DFT results

We ran HSE06 on BaAuIn5 [P4/mmm] (remark: without LO-TO splitting) and found that its highest Γ-point phonon frequency is 140 cm⁻¹. When Co4Ti3Fe [Im-3m] is calculated with PBEsol (remark: without LO-TO splitting), the highest Γ-point phonon frequency is 314 cm⁻¹. We ran PBEsol on Ru3Zn [P4/mmm] (with the lattice vectors of Co3Zn) (remark: without LO-TO splitting) and found that its highest Γ-point phonon frequency is 381 cm⁻¹. When Ta5Pd2 [I4/mmm] (under biaxial strain of +0.8% in the (001) plane) is calculated with PBEsol (remark: without LO-TO splitting), the highest Γ-point phonon frequency is 188 cm⁻¹. We ran HISS on B2 CoGa [Pm-3m] (remark: without LO-TO splitting) and found that its highest Γ-point phonon frequency is 250 cm⁻¹. When sulfuryl azide fluoride [Cc] (at 0.5 gigapascals) is calculated with rVV10 (remark: without LO-TO splitting), the highest Γ-point phonon frequency is 2167 cm⁻¹. We ran rVV10 on TiZrSnS6 [Cm] (under biaxial strain of +1.6% in the (001) plane, other dimensions fixed) (remark: without LO-TO splitting) and found that its highest Γ-point phonon frequency is 339 cm⁻¹. When Cd2SnSiAs4 [I-42m] (+1.2% uniaxial strain along [100]) is calculated with r²SCAN (remark: without LO-TO splitting), the highest Γ-point phonon frequency is 388 cm⁻¹. We ran PBEsol on Au3Ag2In [P-6m2] (+0.75% shear strain between [11-20] and [0001]) (remark: without LO-TO splitting) and found that its highest Γ-point phonon frequency is 168 cm⁻¹. We ran LDA on AgCuCl6 [P312] (remark: without LO-TO splitting) and found that its highest Γ-point phonon frequency is 278 cm⁻¹. We ran r²SCAN on Ba3SrNb2O9 [P-3m1] (+3% strain along [11-20], no Poisson relaxation) (remark: without LO-TO splitting) and found that its highest Γ-point phonon frequency is 813 cm⁻¹. When MgPb2Zn2Se5 [I-4m2] is calculated with r²SCAN (remark: without LO-TO splitting), the highest Γ-point phonon frequency is 309 cm⁻¹. When Ti2GaC [R3m] is calculated with PET-OMat-S (machine-learned potential) (remark: without LO-TO splitting), the highest Γ-point phonon frequency is 642 cm⁻¹. We ran r²SCAN on ordered In0.25Al0.75P [Cm] (remark: without LO-TO splitting) and found that its highest Γ-point phonon frequency is 444 cm⁻¹. We ran PBEsol on Be3HgTe4 [P-43m] (-1.5% biaxial strain in the (110) plane) (remark: without LO-TO splitting) and found that its highest Γ-point phonon frequency is 492 cm⁻¹. We ran PET-OMAD-S (machine-learned potential) on KSnH [Ama2] (under biaxial strain of -3% in the (001) plane, other dimensions fixed) (remark: without LO-TO splitting) and found that its highest Γ-point phonon frequency is 1462 cm⁻¹. We ran PBEsol on Au2SnIn [Fm-3m] (remark: without LO-TO splitting) and found that its highest Γ-point phonon frequency is 95 cm⁻¹. We ran PBEsol on BaLaN4 [C2] (remark: without LO-TO splitting) and found that its highest Γ-point phonon frequency is 1468 cm⁻¹. We ran PBEsol on Y2CN2O2 [P6_3/mmc] ([0001] axis strained uniaxially by +0.75%) (remark: without LO-TO splitting) and found that its highest Γ-point phonon frequency is 2198 cm⁻¹. We ran HSE06 on LiSb3O4Cl2 [Amm2] (under biaxial strain of +3% in the (100) plane, other dimensions fixed) (remark: without LO-TO splitting) and found that its highest Γ-point phonon frequency is 584 cm⁻¹. When Ag2GeTe2S [Cmc2_1] is calculated with PBEsol (remark: without LO-TO splitting), the highest Γ-point phonon frequency is 306 cm⁻¹. We ran PBEsol on Ca2HfZrSbP3 [Pm] (+1% biaxial strain in the (001) plane) (remark: without LO-TO splitting) and found that its highest Γ-point phonon frequency is 313 cm⁻¹. When MgSc2Zr [P4mm] is calculated with PET-MAD-S 1.6 (machine-learned potential) (remark: without LO-TO splitting), the highest Γ-point phonon frequency is 244 cm⁻¹. We ran LDA on CO2 [P42/mnm] (remark: without LO-TO splitting) and found that its highest Γ-point phonon frequency is 2389 cm⁻¹. Experiment gives CO2 (alpha-CO2 (cubic), Pa-3) a highest zone-centre phonon of 2344 cm⁻¹ (film, 65 K, infrared transmission spectroscopy).